Simulation summary

ZrRh2Pd in P4/mmm was studied in r2SCAN, where its volume equals 15.4 Å³/atom.
MgV2S6 in C2/m, no. 12 was studied in PBEsol (remark: doubtful), where its static permittivity equals 18.4.
Sb2GeTe4 in C2/m, no. 12 was studied in MACE-MPA-0 (machine-learned potential), where its volume equals 32.8 Å³/atom.
Within r2SCAN, trigonal yttrium oxyfluoride is found to have a volume of 13.1 Å³/atom. Measurements on YOF (R-3m) find a volume of 13.10 Å³/atom (diffraction).